Simulation summary

When cubic potassium calcium fluoride is calculated with vdW-DF-cx, the magnetic moment is 0.00 μB/atom.
When Dy2Pd2Pb (space group P4/mbm) is calculated with r2SCAN, the formation energy is -0.92 eV/atom.
We ran r2SCAN+U on monoclinic NiKO₂ (space group P2₁/c, #14) (remark: the magnetic order is undecided) and found that its largest atomic moment is 1.05 μB, its magnetisation is 0.00 T and its lead of parallel spins over the best other order is 0.0 meV per magnetic atom.
We ran PBE on cubic IrTi₆Sb (space group Pm3̄, #200) and found that its density is 7.47 g/cm³, its energy above competing phases is 6 meV/atom, its cohesive energy is 5.69 eV/atom and its states at Fermi level is 1.25 per eV per atom.
When PbMg2Cl6 (space group P-31m) is calculated with HSEsol, the magnetic moment is 0.00 μB/atom.
We ran r2SCAN+rVV10 on rhombohedral VNbF₆ (space group R3̄, #148) and found that its density is 4.02 g/cm³, its energy above competing phases is 14 meV/atom and its cohesive energy is 5.34 eV/atom.
When orthorhombic BiMg₂O₆P (space group Cmcm, #63) is calculated with r2SCAN+rVV10, the density is 5.26 g/cm³, the energy above competing phases is -3 meV/atom and the cohesive energy is 5.22 eV/atom.
When VRh3Ga2 (space group P-3m1) is calculated with PBE, the largest atomic moment is 1.17 μB, the magnetisation is 0.23 T, the size of the spin polarisation at Fermi level is 68 % and the lead of parallel spins over the best other order is 15.1 meV per magnetic atom.
We ran r2SCAN+U on CsMnF4 (space group Pbam) (remark: the magnetic order is undecided) and found that its largest atomic moment is 3.29 μB, its magnetisation is 0.46 T and its lead of parallel spins over the best other order is 0.0 meV per magnetic atom. Measurements on CsMnF4 (P4/n) find an ordered moment of 4 μB (for Mn, 2.2 K, neutron powder diffraction).
We ran PBE on cubic InRhTi₆ (space group Pm3̄, #200) and found that its volume is 16.9 Å³/atom.
We ran HSE06 on rhombohedral KNaB₂F₈ (space group R32, #155) and found that its formation energy is -3.13 eV/atom.
We ran r2SCAN on LaPaO4 (space group I41/amd) and found that its computed least direct gap is 3.34 eV.
When monoclinic FeMnF₆ (space group C2/c, #15) (transition: Néel) is calculated with r2SCAN+U fit to orders, the Curie-Weiss temperature by the fit to orders is -182 K.
When hexagonal Ca₂SrP₂ (space group P6₃/mmc, #194) is calculated with HSEsol, the formation energy is -1.20 eV/atom.
When orthorhombic Hf₂CrMn₂N₅ (space group Cmc2₁, #36) is calculated with r2SCAN+rVV10, the largest atomic moment is 3.60 μB and the magnetisation is 0.00 T.
When monoclinic lithium orthotantalate (Li₃TaO₄) (space group P2/c, #13) is calculated with PBE, the magnetic moment is 0.00 μB/atom.
We ran r2SCAN+rVV10 on 1T-HfTe2 (space group P-3m1) and found that its shear modulus is 21 GPa and its Young's modulus is 50 GPa.
We ran r2SCAN on hexagonal actinium bromide (AcBr₃) (space group P6₃/m, #176) and found that its volume is 34.2 Å³/atom. In the lab, it shows a volume of 33.06 Å³/atom (diffraction).
We ran PBE on orthorhombic CuSe₃Br (space group Pmna, #53) and found that its volume is 28.0 Å³/atom. In the lab, it shows a volume of 24.80 Å³/atom (diffraction).
When rhombohedral Cu₂La₉S₈ (space group R3̄m, #166) is calculated with r2SCAN, the computed band gap is 0.00 eV.
We ran RPBE against the same structure on orthorhombic potassium aurate (KAuO₂) (space group Immm, #71) (compare: structure) and found that its energy in RPBE above the lower structure in its try's report is -51 meV per atom.
We ran rev-vdW-DF2 on orthorhombic GaLa₃I₄ (space group Immm, #71) and found that its magnetic moment is 0.00 μB/atom.
When tetragonal VFeRb₂F₆ (space group I4/mmm, #139) is calculated with r2SCAN, the formation energy is -2.89 eV/atom.
When triclinic Al₈SrBaTe₁₄ (space group P1, #1) is calculated with DD-r2SCANH with spin-orbit coupling, the excess of the least direct gap over the band gap by DD-r2SCANH is 0.00 eV.